RPBE run on hafnium trisulfide, two-dimensional structure finished: electron affinity (EA) = 4.67 eV
PBE run on In5GaAs4N2 [P1] finished: V/N = 23.3 Å³/atom
LDA run on In2SiS [R3m], neutral S vacancy, 28-atom cell finished: density of electronic states g(E) within roughly 0.4 eV on either side of the Fermi level = 0.297 states/eV per atom
r2SCAN run on SnSiO4 [C2221] finished: calculated bandgap = 3.71 eV
PBEsol run on AgBiS2 [R-3m] finished: heat of formation = -0.27 eV/atom; vs observed: AgBiS2 (phase not stated): formation enthalpy -118.6 kJ/mol (298 K, EMF)
MACE-MPA-0 (machine-learned potential) run on ordered Zr₀.₅Hf₀.₅O₂ [#59] finished: heat of formation = -3.59 eV/atom
BLYP run on delafossite CuInO2 [R-3m], Sn substituting for In, 1 in 7 (remark: doubtful: it includes the strain energy of another functional's geometry) finished: substitutional energy = 0.66 eV
r2SCAN run on (101) γ-TiCu surface [#129], 8.3 Å thick finished: vacuum work function = 4.36 eV
MACE-MPA-0 (machine-learned potential) run on CSi4 [C2/m], (010) surface, 5.2 Å film finished: γ_surf = 1.03 J/m2
HSE06@PBE run on ordered Mg₀.₅Zn₀.₅O [#8] finished: calculated lowest direct band-gap energy E_dir = 3.728 eV; vs observed: Mg0.5Zn0.5O (alloy, P63mc): band gap 4.5 eV (film)
PBE run on WMo₂C₃ [#187], neutral Nᵢ center, 24-atom host supercell finished: density of electronic states g(E) within roughly 0.4 eV on either side of the Fermi level = 0.188 states/eV per atom
r2SCAN run on (010) Al₅GaSb₆ surface [#8], 6.6 Å thick finished: calculated bandgap = 0.25 eV
MACE-MPA-0 (machine-learned potential) run on β-Mn-type Mo₃Al₂C, Si_C center, site fraction 1/4 finished: substitutional energy = 0.98 eV
PBE run on MnAs [Pnma] finished: net spin moment = 0.81 μ_B/atom; vs observed: MnAs (NiAs type, P63/mmc): saturation moment per atom 1.7 μB
HSE06 run on O3-NaCoO2 [R-3m], (11-20) surface, 7.2 Å film finished: ionization potential = 4.74 eV
HSE06@PBE run on α-molybdenum trioxide, two-dimensional structure, layer count 2 finished: electron affinity (EA) = 6.30 eV; vs observed: MoO3 (Pnma): electron affinity 6.4 eV